alpha-diselenium dibromide, external pressure of 8 GPa by rev-vdW-DF2 → change in volume -21.59 %
HfCoSi (space group F-43m) by GGA-PBEsol → elastic Debye temperature 308.6 K
CrCS (space group Pmn21), -0.8% biaxial strain in the (001) plane by SCAN → density of states within about 0.2 eV of the Fermi level 0.621 states/eV per atom, energy relative to the unstrained cell 0.895 meV/atom, mean in-plane stress, positive in tension -1.656 GPa
TaNb2CN2 (space group P-6m2) by MACE-MPA-0 (machine-learned potential) (remark: without LO-TO splitting) → highest zone-center phonon 489 cm-1
BaTiO3 (space group Amm2), +2.4% biaxial strain in the (001) plane by GGA-PBEsol (remark: doubtful: the result may have an error that comes from the set-up or the analysis) → electron effective mass 1.14 m_e [experiment: unstrained BaTiO3 (phase not stated): electron mass 10 m_e (smallest effective mass, slightly oxygen-deficient)]
SnFCl (space group P4/nmm) by GGA-PBE → volume 20.3 Å³/atom [experiment: SnFCl (Pnma): volume 22.59 Å³/atom (diffraction)]
ordered CdS0.5Se0.5 (space group P-4m2), (001) in-plane biaxial strain of +1.5% by GGA-PBEsol → strain normal to the (001) plane -2.242 %
lead difluoride (PbF2) (space group P41212) by GGA-PBEsol → density 7.605 g/cm³, mean distance to the nearest neighbour 2.324 Å, lattice constant a 5.166 Å, mean distance from the Pb site to its 4 nearest neighbours 2.365 Å [experiment: PbF2 (phase not stated): density 8.2 g/cm³]